First-principles data

At the DFT-PBEsol level, the yttrium tungsten nitride YWN3 [#161] (-2% axial strain in the [11-20] direction) shows an energy relative to the unstrained cell of 2.885 meV/atom and a uniaxial stress, positive in tension of -4.106 GPa.
According to DFT-r2SCAN, intermetallic Ag5Sn [#155] (+3.6% biaxial (10-10) strain at constant perpendicular cell length) (remark: without LO-TO splitting) has a highest zone-center phonon frequency of 122 cm⁻¹.
At the PET-OMAD-S (machine-learned potential) level, Pt2PdZn4 [I4/mmm] shows a formation energy of -0.49 eV per atom.
At the DFT-r2SCAN level, Ba2Zn2GeSn [#187] shows a lattice constant a of 4.556 Å, a lattice constant c of 9.928 Å, a density of 5.553 g/cm³ and a mean distance to the nearest neighbour of 2.937 Å.
According to SG4, intermetallic Sc2Au3Zn [#164] has a density of states within about 0.2 eV of the Fermi level of 0.561 states/eV per atom.
At the DFT-r2SCAN level, Hf2S3Te [#156] shows a density of states within about 0.2 eV of the Fermi level of 0.198 states/eV per atom.
At the DFT-PBEsol level, the gallium aluminum nitride GaAl2N3 [#139] ((001) biaxial strain, ε = -2.4%) shows a computed smallest direct gap of 3.648 eV. Measurements on GaAl2N3 (alloy, P63mc) find a band gap of 4.87 eV (film, optical transmittance and reflectance).
According to WC, MgCd4S2Se3 [R3m] has a computed band gap of 0.72 eV.
According to DFT-PBEsol, Rb4SeTe [R-3m] (-3.6% biaxial strain in the (11-20) plane, other dimensions held) has a computed smallest direct gap of 2.041 eV.
According to vdW-DF2, ScK2SbTe3S [#6] (remark: doubtful: it includes the strain energy of another functional's geometry) has a formation energy of -1.06 eV per atom.
According to DFT-r2SCAN, the magnesium tin selenide Mg2SnSe4 [#121] (in the Mg2GeSe4 lattice) has a mean distance to the nearest neighbour of 2.538 Å and a mean distance from the Sn site to its 4 nearest neighbours of 2.527 Å.
According to r2SCAN+D3(BJ)-ATM, ZnAgSO4F [#15] (remark: doubtful) has a hole mass (harmonic mean over directions) of 6.468 m_e.